Task: estimate the DFT-r2SCAN result for GeSi4C4Sn (space group P3m1).
Answer: average volume per atom 13.2 Å³ per atom

Task: estimate the DFT-PBEsol result for RbAgNa2SeS (space group Imm2).
Answer: formation energy per atom -0.64 eV atom⁻¹

Task: estimate the DFT (LDA) result for Sr3Ca3Pt3AgAu2 (space group C2) (remark: doubtful: it includes the strain energy of another functional's geometry).
Answer: SrCaPtAu–SrCaPtAg mixing energy (Amm2 endmembers as reference) -1.133 meV/atom

Q: What does PBEsol+D3(BJ) give for AuSrBaAs (space group No. 216)?
A: The electron effective mass is 0.10 m0.

Task: estimate the r²SCAN+SOC result for Zn2Li2CaBa (space group No. 164).
Answer: D(E) averaged from about 0.2 eV below to about 0.2 eV above E_F 0.775 states/eV per atom

Task: estimate the HISS result for Al5Nb (space group No. 167).
Answer: calculated E_gap 0.00 eV

Q: What does DFT-PBEsol give for SrBeSbH (space group P3m1) (-1.5% uniaxial strain along [0001]) (remark: without LO-TO splitting)?
A: The highest-frequency Γ mode without LO–TO splitting is 1475 cm-1.

Task: estimate the PET-OMAD-S (machine-learned potential) result for HgAg2GeS4 (space group No. 121).
Answer: formation energy per atom -0.24 eV atom⁻¹

Q: What does DFT-r2SCAN give for damiaoite (In2Pt) (remark: doubtful: two programs disagree under PBEsol)?
A: The average volume per atom is 21.9 Å³ per atom.
As measured, it has a volume of 21.48 Å³/atom (diffraction).

Task: estimate the r²SCAN+D3(BJ)-ATM result for HgCdC4N4S4 (space group No. 82).
Answer: average high-frequency dielectric constant 3.424, direction-averaged n(0) 1.850 and birefringence n_∥ − n_⊥ relative to the optic axis -0.208
As measured, HgCdC4N4S4 (I-4) has a refractive index of 1.924 (at 1060 nm, in the basal plane, 300 K).

Task: estimate the DFT-HSE06 result for K4Sr4AsPBi2 (space group No. 107) (remark: without LO-TO splitting).
Answer: highest-frequency Γ mode without LO–TO splitting 190 cm-1

Q: What does DFT-PBEsol give for AcSr2NaTe2Se2 (space group No. 10) (+3% uniaxial strain along [010], other dimensions held) (remark: doubtful)?
A: The static relative permittivity is 16.0.